Calculations on TaW (Cmmm, no. 65) with PBEsol yield a volume of 16.5 Å³/atom. With LDA, we obtain for nickel disilicide (Fm-3m, no. 225) a volume of 12.9 Å³/atom. When it is measured, the volume is 13.17 Å³/atom (diffraction).